DFT results

When zinc monoxide (ZnO) (uniaxial strain ε = -0.5% along [11-20]) is calculated with DFT (PBEsol), the volume is 11.8 Å³/atom. Measurements on unstrained ZnO (P63mc) find a volume of 11.90 Å³/atom (293 K, diffraction). We ran DFT (PBEsol) on WMoSi4 (Cmme) and found that its lattice constant a is 4.527 Å, its lattice constant b is 7.828 Å, its lattice constant c is 9.052 Å, its density is 8.120 g/cm³, its mean distance to the nearest neighbour is 2.592 Å and its shortest distance from W to its first shell of neighbours is 2.607 Å. We ran HSE06@PBE on InGaAlP3 (Imm2) (on the lattice of InGaAlAs3) and found that its calculated smallest direct gap is 1.607 eV. When InBNP (P3m1, trigonal) is calculated with DFT (PBEsol), the lattice constant a is 3.340 Å, the lattice constant c is 5.677 Å, the density is 5.167 g/cm³, the mean distance to the nearest neighbour is 1.815 Å, the shortest distance from N to its first shell of neighbours is 1.534 Å and the longest distance from N to its first shell of neighbours is 1.534 Å. We ran DFT-LDA on CuAu-ordered In0.5Ga0.5Sb (under biaxial strain of +1% in the (001) plane) and found that its energy relative to the unstrained cell is 1.107 meV/atom and its mean in-plane stress, positive in tension is 0.701 GPa. When ordered Ta0.75Nb0.25P (Pmmm, orthorhombic) is calculated with PET-OMat-S (machine-learned potential), the energy of formation is -0.46 eV/atom. When ordered W0.75Mo0.25O3 (P4, tetragonal) (under biaxial strain of -1.2% in the (100) plane) is calculated with DFT (PBEsol) (remark: doubtful), the hole mass (harmonic mean over directions) is 1.784 m_e. When a sheet of SnSSe is calculated with DFT (PBEsol) (remark: doubtful), the electron affinity is 5.39 eV. We ran DFT-LDA on zinc tin trioxide (ZnSnO3) (C2/m, monoclinic) (under biaxial strain of +1.6% in the (100) plane) and found that its calculated band gap is 0.53 eV. Experimentally, unstrained ZnSnO3 (R-3) has a band gap of 3.7 eV (powder, optical absorption). When AlB5N6 (Pm, monoclinic) is calculated with vdW-DF-C09 (remark: doubtful: it relaxed to a cell whose proportions differ from the given one's by over 8%), the volume is 8.6 Å³/atom. We ran DFT (PBEsol) on TiHf2CN2 (Imm2, orthorhombic) and found that its density of states within about 0.2 eV of the Fermi level is 0.314 states/eV per atom. We ran r2SCAN meta-GGA on sodium antimony hexafluoride (NaSbF6) (Fm-3m, cubic) (ε = +1.6% along [110], all other strain components zero) (remark: doubtful) and found that its hole mass (harmonic mean over directions) is 5.626 m_e. We ran MACE-MPA-0 (machine-learned potential) on the tin mercury hafnium oxide SnHg3Hf4O12 (Im-3, cubic) and found that its bulk modulus is 173 GPa. We ran DFT-LDA on silicon(IV) oxide (SiO2) (C2, monoclinic) and found that its calculated smallest direct gap is 5.564 eV. In experiments on SiO2 (P42/mnm), the optical gap is 8.75 eV (single crystal, 290 K, optical absorption threshold). When MnFeNi intermetallic (I4mm, tetragonal) (under biaxial strain of +0.75% in the (001) plane) is calculated with DFT (PBEsol), the lattice constant a is 2.450 Å, the lattice constant c is 10.26 Å, the density is 9.137 g/cm³, the mean distance to the nearest neighbour is 2.380 Å, the shortest distance from Ni to its first shell of neighbours is 2.450 Å and the longest distance from Ni to its first shell of neighbours is 2.483 Å. When IrRh2NiAl4 intermetallic (Pmm2, orthorhombic) is calculated with DFT (PBE) (remark: doubtful: it includes the strain energy of another functional's geometry), the energy of formation is -0.89 eV/atom. We ran r2SCAN meta-GGA on lutetium monosulfide (LuS) (P63/mmc, hexagonal) and found that its density of states within about 0.2 eV of the Fermi level is 0.503 states/eV per atom, its mean Fermi velocity is 5.079 10⁵ m/s and its energy relative to the rocksalt structure is 100.2 meV/atom. When ordered Sc0.75Al0.25N (C2/m, monoclinic) is calculated with AM05, the volume is 10.5 Å³/atom. We ran rev-vdW-DF2 on PtNbS2Se2 (P3m1, trigonal) and found that its bulk modulus is 44 GPa. We ran HSE03 on tin monocarbide (SnC) (P3m1, trigonal) and found that its calculated band gap is 1.46 eV. We ran PET-OMAD-S (machine-learned potential) on ordered W0.5Mo0.5O3 (Cmmm, orthorhombic) (remark: without LO-TO splitting) and found that its top optical phonon is 985 cm-1. When LaBrCl2 (Pm) is calculated with SevenNet-0 (machine-learned potential), the volume is 29.0 Å³/atom. We ran GFN1-xTB (tight binding) on Bi3SbTe6 (Pm, monoclinic) (under biaxial strain of +1.5% in the (001) plane) and found that its volume is 30.6 Å³/atom. We ran PBEsol+U on the copper zinc oxide CuZn5O6 (Cm, monoclinic) (remark: doubtful) and found that its density of states within about 0.4 eV of the Fermi level is 0.168 states/eV per atom and its spin polarisation near the Fermi level is -84.53 %.